Simulation summary

formula & symmetry & case & method & remark & result & expt. \\
\hline
ordered Cd$_{0.8}$Zn$_{0.2}$Se & I-4m2 & point defect $\mathrm{P_{Se}}$ (site 1 of 3), 10% P doping & DFT-HSE06 & - & calculated gap between filled and empty levels 0.000 eV & - \\
InGa5As2Sb4 & P1 & neutral Sb interstitial, 24-atom cell & mBJ & - & calculated gap between filled and empty levels 0.000 eV & - \\
ordered In$_{0.75}$Ga$_{0.25}$Te$_{0.5}$Se$_{0.5}$ & P3m1 & - & PBE+D3(BJ) & - & calculated gap between filled and empty levels 0.086 eV & - \\
CdO & F-43m & Y substituting for Cd, 12.5% Y & DFT-PBEsol & - & calculated gap between filled and empty levels 0.000 eV & - \\
tetradymite-type Sb$_{2}$SeTe$_{2}$ & - & neutral point defect $\mathrm{V_{Sb}}$, supercell size: 35 atoms & PBE+D3(BJ) & - & calculated gap between filled and empty levels 0.000 eV; calculated widest gap near the Fermi level 0.205 eV & undoped Sb2SeTe2 (R-3m): band gap 0.34 eV (296 K, optical transmission) \\
ordered Hg$_{0.5}$Zn$_{0.5}$Se & P3m1 & point defect $\mathrm{Bi_{Se}}$ (next to 3 Hg and 1 Zn), on 1 of 16 sublattice sites & DFT-HSE06 & - & calculated gap between filled and empty levels 0.000 eV & - \\
ordered In$_{0.25}$Ga$_{0.25}$Al$_{0.5}$N & P-42m & neutral point defect $\mathrm{In_{Al}}$, supercell size: 32 atoms & PBE+D3(BJ) & doubtful & calculated gap between filled and empty levels 1.672 eV & - \\
In4AsN3 & P-43m & - & DFT-PBE & - & calculated gap between filled and empty levels 0.000 eV & - \\
ordered Ga$_{0.5}$In$_{0.5}$As & P3m1 & point defect $\mathrm{Cd_{In}}$ (site 1 of 2), on 1 of 8 sublattice sites & r²SCAN+D3(BJ) & - & calculated gap between filled and empty levels 0.000 eV & - \\
SnSi5 & P3m1 & As substituting for Si (site 2 of 5), 1 in 20 & DFT (LDA) & - & calculated gap between filled and empty levels 0.000 eV & - \\
trigonal Se & P3121 & neutral Se vacancy, 27-atom cell & HSE06@PBE & - & calculated gap between filled and empty levels 0.825 eV & - \\
γ-lithium metaborate & - & neutral point defect $\mathrm{H_{i}}$, supercell size: 32 atoms & PBE0@PBE & - & calculated gap between filled and empty levels 4.389 eV; net spin moment of the cell 1 μB; largest spin moment on one atom 0.245 μB & - \\
GaAlNP & R3m & - & RPBE & - & calculated gap between filled and empty levels 0.000 eV & - \\
ordered In$_{0.8}$Ga$_{0.2}$As & Cm & point defect $\mathrm{N_{As}}$ (site 1 of 5), on 1 of 15 sublattice sites & DFT-r2SCAN & - & calculated gap between filled and empty levels 0.000 eV & - \\
ordered KTa$_{0.5}$Nb$_{0.5}$O$_{3}$ & Fm-3m & point defect $\mathrm{Ru_{Ta}}$, on 1 of 4 sublattice sites & PBE0@PBE & - & calculated gap between filled and empty levels 2.684 eV; net spin moment of the cell 3.004 μB; largest spin moment on one atom 1.767 μB & - \\
CaCd$_{2}$Sb$_{2}$ & P-3m1 & neutral point defect $\mathrm{H_{i}}$, supercell size: 30 atoms & DFT-PBEsol & - & calculated gap between filled and empty levels 0.000 eV & - \\
Hf$_{2}$S$_{10}$SnZr$_{2}$ & P-3m1 & neutral point defect $\mathrm{Sn_{Zr}}$, supercell size: 45 atoms & HSE06@PBE & - & calculated gap between filled and empty levels 1.219 eV & - \\
BaB6 & R-3m & neutral B vacancy, under +3% of biaxial strain in the (111) plane, 28-atom cell & revPBE & - & calculated gap between filled and empty levels 0.000 eV & - \\
calcium disilicide (CaSi$_{2}$) & P4$_{3}$32 & neutral point defect $\mathrm{Ca_{Si}}$, supercell size: 24 atoms & DFT-PBE & - & calculated gap between filled and empty levels 0.060 eV & - \\
Ge7Si & P3m1 & - & DFT-PBEsol & - & calculated gap between filled and empty levels 0.058 eV & - \\
BiSbTe$_{3}$ & P1 & neutral point defect $\mathrm{Bi_{Sb}}$ (site 3 of 3), supercell size: 30 atoms & DFT (LDA) & - & calculated gap between filled and empty levels 0.095 eV & - \\
ordered In$_{0.25}$Ga$_{0.75}$Se$_{0.75}$S$_{0.25}$ & P3m1 & point defect $\mathrm{Pb_{In}}$, on 1 of 4 sublattice sites & DFT-HSE06 & doubtful: the step to a band edge, which was taken from another method's bands, may not hold here & calculated gap between filled and empty levels 0.000 eV & - \\
CaAuAs & P63/mmc & neutral Au vacancy, 24-atom cell & DFT-r2SCAN & - & calculated gap between filled and empty levels 0.000 eV & - \\
Pb$_{3}$SeSnTe$_{3}$ & P4/mmm & - & DFT-PBE & doubtful & calculated gap between filled and empty levels 0.038 eV & - \\
zinc-blende Si$_{0.5}$Ge$_{0.5}$ & F-43m & neutral point defect $\mathrm{V_{Si}}$, supercell size: 54 atoms & r²SCAN+rVV10 & - & calculated gap between filled and empty levels 0.000 eV & - \\
Ge$_{2}$N$_{4}$Si & I-42d & neutral point defect $\mathrm{N_{i}}$, supercell size: 28 atoms & DFT (LDA) & - & calculated gap between filled and empty levels 0.060 eV & - \\
Cu3In2AlO6 & C2/m & neutral Al-on-Cu antisite (4-fold site), 36-atom cell & PBEsol0 & - & calculated gap between filled and empty levels 1.250 eV & - \\
ordered In$_{0.4}$Ga$_{0.6}$N & R3m & point defect $\mathrm{O_{N}}$ (site 2 of 5), 20% O doping & DFT-PBEsol & - & calculated gap between filled and empty levels 0.000 eV & - \\
GeSiSn & P3m1 & point defect $\mathrm{Bi_{Ge}}$ (next to 3 Ge and 1 Si), on 1 of 12 sublattice sites & DFT-PBE & - & calculated gap between filled and empty levels 0.000 eV & - \\
ordered In$_{0.2}$Al$_{0.8}$Sb & Cm & neutral point defect $\mathrm{V_{Al}}$ (site 2 of 4), supercell size: 30 atoms & DFT-PBE & - & calculated gap between filled and empty levels 0.000 eV & - \\
MnO$_{6}$Sr$_{2}$Ti & Fm-3m & neutral point defect $\mathrm{V_{Ti}}$, supercell size: 40 atoms & DFT-PBEsol & not the ground state & calculated gap between filled and empty levels 0.000 eV & - \\
InN & F-43m & Sn substituting for In, 1 in 16 & DFT-PBEsol & - & calculated gap between filled and empty levels 0.000 eV & - \\